Benchmark for C9H20Br5N (I-4)

Volume: calculated: r2SCAN+rVV10 11.39 Å³/atom | lab: 11.64 Å³/atom (123 K, diffraction)